| Compound | Space group | Case | Theory | Average volume per atom [Å³/atom] | measured |
|---|---|---|---|---|---|
| MoN2Nb | Pmm2, #25 | - | DFT-PBEsol | 10.3 | - |
| CHfRuW | P-6m2, #187 | - | DFT-PBEsol | 13.6 | - |
| rock-salt strontium monoxide | - | - | PET-MAD-S 1.6 (machine-learned potential) | 17.2 | volume = 17.19 Å³/atom (298 K, diffraction) |
| GaN3Sc2 | I4/mmm, #139 | - | DFT (LDA) | 10.4 | - |
| BInP2 | P-4m2, #115 | - | DFT-PBEsol | 17.5 | - |
| ordered Ga0.5Al0.5P | P-4m2, #115 | biaxial ε_∥ = +2%, (001) plane | GFN1-xTB (tight binding) | 22.3 | - |
| half-Heusler NiSbSc | - | - | DFT-PBEsol | 18.3 | - |
| aluminium nitride | - | biaxial ε_∥ = +0.5%, (10-10) plane | DFT-PBEsol | 10.6 | unstrained AlN (P63mc): volume = 10.43 Å³/atom (diffraction) |
| half-Heusler LuPtSb | F-43m, #216 | - | DFT-PBEsol | 22.4 | - |
| ordered Hf0.5Zr0.5NbN2 | Cmmm, #65 | - | DFT-r2SCAN | 11.3 | - |
| α-ditantalum carbide | P-3m1, #164 | - | DFT-PBE | 14.0 | volume = 13.77 Å³/atom (293 K, diffraction) |
| titanium(III) nitride | - | uniaxial strain ε = -2.4% along [110] | SevenNet-0 (machine-learned potential) | 9.5 | unstrained TiN (Fm-3m): volume = 9.49 Å³/atom (diffraction) |
| BeSe2Zn | R3m, #160 | - | DFT-r2SCAN | 19.9 | - |
| hcp hafnium metal | - | at p = 1.5 GPa | MS2 | 21.4 | Hf (P63/mmc) at ambient pressure: volume = 22.38 Å³/atom (diffraction) |
| carborundum | Imm2, #44 | - | DFT (LDA) | 11.0 | SiC (R3m): volume = 10.35 Å³/atom (diffraction) |
| InN3Sc2 | I4/mmm, #139 | - | SevenNet-l3i5+D3(BJ) (machine-learned potential) | 11.7 | - |